compound	symmetry	case	method	remark	result	observed
monoclinic Na5LiCl4Br2	C2	-	LDA	doubtful	hole mass (harmonic mean over directions) 1.492 m_e	-
monoclinic In3Ga3As4PSb	Pm	-	HSE03	doubtful: the step to a band edge, which was taken from another method's bands, may not hold here	theoretical band gap 0.00 eV	-
monoclinic Hf2S2SeTe	Pm	neutral S-site vacancy (V_S) (site 1 of 2), relative to the pure elements, supercell of 24 atoms	rev-vdW-DF2	-	formation energy 4.08 eV	-
orthorhombic AlBN2(010) surface	Pmc21	15.1 Å thick film	PBE	-	ionization potential 5.22 eV	-
monoclinic W3MoS6Se2	Cm	two-dimensional structure, layer number N = 1	PBE+D3(BJ)	-	hole mass (harmonic mean over directions) 0.478 m_e	-
Sn2GeSi	C2/m	(001) surface, 7.5 Å film, hydrogen-capped	MACE-MPA-0 (machine-learned potential)	-	surface energy relative to the bulk and H2 molecules 0.677 J/m²	-
YCo2Au2As2	Pm	-	AM05	-	density of states within about 0.4 eV of the Fermi level 0.751 states/eV per atom	-
rhombohedral Na2TaNbO6(11-20) surface	R-3	11.1 Å thick film	rVV10	doubtful: it includes the strain energy of another functional's geometry	surface energy 1.15 J/m²	-
rhombohedral ordered Al1.5Ga0.5O3	R3	Zr substituting for Ga (Zr_Ga), on 1 of 4 sublattice sites	PET-OMat-S (machine-learned potential)	-	substitution energy -2.28 eV	-
orthorhombic ordered Ga0.8Al0.2As	Imm2	neutral As-site vacancy (V_As) (next to 1 Al and 3 Ga), periodic cell with 30 atoms	TPSS	-	theoretical widest gap near the Fermi level 0.228 eV; theoretical gap between filled and empty levels 0.000 eV	Ga0.8Al0.2As (alloy, F-43m): band gap = 1.7 eV (film, host layers of quantum well solar cell)
NaInS2	R-3m	-	PBEsol	-	volume 20.7 Å³ per atom	volume = 20.76 Å³/atom (diffraction)
V2H	I41/amd	neutral N interstitial, 24-atom cell	AM05	-	density of states within about 0.4 eV of the Fermi level 0.540 states/eV per atom	-